Simulation summary

compound	space group	system	theory	remark	result	experimental value
InS	P63/mmc	at 4 GPa	DD-r2SCANH	-	computed minimum vertical band gap 2.168 eV	InS (Pnnm) at ambient pressure: smallest direct gap = 2.44 eV (single crystal, 300 K, optical measurements)
triclinic In$_4$Hf$_2$WO$_{12}$	P1	-	SCAN	-	near-Fermi-level density of states (DOS, window half-width ≈ 0.4 eV) 0.246 states/eV per atom	-
rhombohedral In$_7$PBi$_4$Sb$_2$	R3m	-	GAM	doubtful: it includes the strain energy of another functional's geometry	enthalpy of formation 0.12 eV per atom	-
monoclinic AgAu$_3$Sn	C2/c	-	BEEF-vdW	-	enthalpy of formation -0.06 eV per atom	-
orthorhombic GeN	Pnnm	-	GW (G₀W₀@r2SCAN)	doubtful: the result may owe much to the strain of another method's geometry	computed E$_{gap}$ 2.19 eV	-
orthorhombic SrCuO$_2$	Cmcm	+2% uniaxial strain along [010], other dimensions held	LDA	-	near-Fermi-level density of states (DOS, window half-width ≈ 0.2 eV) 0.771 states/eV per atom; maximum site-projected spin moment 0.001 μ_B	-
trigonal MgGeF$_6$	P$\bar{3}$1c	-	HSEsol	-	computed minimum vertical band gap 8.403 eV; median energy of optical excitations 17.83 eV	-
tetragonal Fe$_3$Ir	P4/mmm	+1.2% biaxial strain in the (001) plane	PBEsol+DMFT	-	largest persistent d-electron local moment in the paramagnet 2.285 μ_B; largest instantaneous d-shell moment m$_{inst}$ 2.608 μ_B	-
tetragonal Ni$_5$GeAs	P4/mmm	-	PBEsol+DMFT	-	largest persistent d-electron local moment in the paramagnet 0.061 μ_B; largest instantaneous d-shell moment m$_{inst}$ 0.996 μ_B; effective mass enhancement 1.365	-
Mo4VCo5	P4/mmm	-	PBEsol	-	near-Fermi-level density of states (DOS, window half-width ≈ 0.2 eV) 0.840 states/eV per atom	-
YFeB	P4/nmm	+2% biaxial strain in the (001) plane	LDA	doubtful	maximum site-projected spin moment 0.000 μ_B	-
hexagonal Cs$_4$K$_2$SbP	P$\bar{6}$m2	-1% uniaxial strain along [0001]	HSE06	-	average strain perpendicular to the loading direction 0.200 %	-